orthorhombic DyTl2Cl5 (Pnma, No. 62)
functional: HSE
remark: 4f levels left out
computed energy band gap: 4.40 eV

BaNi2(AsO4)2 (R-3)
functional: r2SCAN+U
remark: without scattering by spins
κL along a at 300 K (BTE, r2SCAN+U): 4.65 W/(m K)
lattice thermal conductivity along the b axis at 300 K (BTE, r2SCAN+U): 4.65 W/(m K)
c-axis lattice thermal conductivity at 300 K from the Boltzmann transport equation with r2SCAN+U: 1.85 W/(m K)
maximum directional κL at 300 K from the r2SCAN+U phonon Boltzmann transport equation: 4.65 W/(m K)
orientation-averaged κph at 300 K with all elements monoisotopic (Boltzmann transport, r2SCAN with a Hubbard U correction): 3.74 W/(m K)

tetragonal VTmO4 (I4_1/a, No. 88)
functional: HSE
remark: 4f levels left out
computed minimum vertical gap between the valence and conduction bands: 4.23 eV
computed energy gap including spin-orbit interaction: 4.22 eV
observed: VTmO4 (I41/amd): band gap 3.7 eV (optical measurement)

trigonal Bi2BaO6 (P-31m, No. 162)
functional: Boltzmann equation in r2SCAN
off-diagonal share of the lattice thermal conductivity at 300 K from r2SCAN Boltzmann transport: 3.36 %
anisotropy factor κ_lat(max)/κ_lat(min) at T = 300 K from the BTE with the r2SCAN meta-GGA: 1.89
lattice thermal conductivity along the least conductive direction at 300 K (r2SCAN): 2.61 W/(m K)
mean relative phonon linewidth at 300 K (BTE, r2SCAN): 1.48 %
directionally averaged lattice thermal conductivity κL at 300 K from the r2SCAN phonon BTE: 4.17 W/(m K)

triclinic Sn8PdNi7 (P-1, No. 2), (1-10) face, spin polarisation off
functional: r²SCAN
workfunction: 4.31 eV

B2 InTe
functional: r2SCAN+rVV10
E_f: -0.12 eV/atom
observed: InTe (I4/mcm): formation enthalpy -17.2 kcal/mol, or -0.373 eV/atom (298 K)

orthorhombic AlGaN2 (Pmc2_1, No. 26)
functional: Boltzmann equation in r2SCAN
off-diagonal share of the lattice thermal conductivity at 300 K from r2SCAN Boltzmann transport: 0.06 %
anisotropy factor κ_lat(max)/κ_lat(min) at T = 300 K from the BTE with the r2SCAN meta-GGA: 1.26
lattice thermal conductivity along the least conductive direction at 300 K (BTE, r2SCAN): 124.42 W/(m K)
mean relative phonon linewidth at 300 K (BTE, r2SCAN): 0.31 %
mean phonon thermal conductivity at 300 K calculated with the r2SCAN functional: 135.4 W/(m K)

tetragonal TaGaSr2O6 (I4/m, No. 87)
functional: r2SCAN with the gap of HSE06, with independent particles
largest principal value of the long-wavelength refractive index n∞: 2.00
single-oscillator energy E0: 10.0 eV